1. V₂AlC MAX phase (P6₃/mmc): SCAN elastic constant C33 340 GPa, elastic constant C44 158 GPa, elastic constant C66 132 GPa
2. alunite (KAl₃(SO₄)₂(OH)₆): r2SCAN+D3 elastic constant C33 78.0 GPa, elastic constant C44 50.4 GPa, elastic constant C66 74.4 GPa
3. scheelite CaWO₄: r2SCAN elastic constant C33 134 GPa, elastic constant C44 33.5 GPa, elastic constant C66 41.7 GPa; vs experimental value: C33 125 GPa (scheelite, single crystal, 298 K), C44 34 GPa (single crystal, 293 K), C66 44.9 GPa (single crystal, 293 K)
4. diamond (C): LAK elastic constant C33 1117 GPa, elastic constant C44 597 GPa, elastic constant C66 597 GPa; vs experimental value: C44 576 GPa (diamond, 300 K)
5. orthorhombic perovskite LaGaO₃: LDA elastic constant C33 336 GPa, elastic constant C44 101 GPa, elastic constant C66 91.4 GPa
6. rock-salt PbTe (Fm-3m): PBEsol elastic constant C33 126 GPa, elastic constant C44 14.9 GPa, elastic constant C66 14.9 GPa; vs experimental value: C44 13.2 GPa (300 K)
7. hcp Ho: OFR2 elastic constant C33 90.4 GPa, elastic constant C44 28.8 GPa, elastic constant C66 29.9 GPa; vs experimental value: C33 81.1 GPa (hcp, 300 K), C44 26.1 GPa (hcp, 300 K)
8. cyanospinel K₂Zn(CN)₄: r2SCAN elastic constant C33 26.1 GPa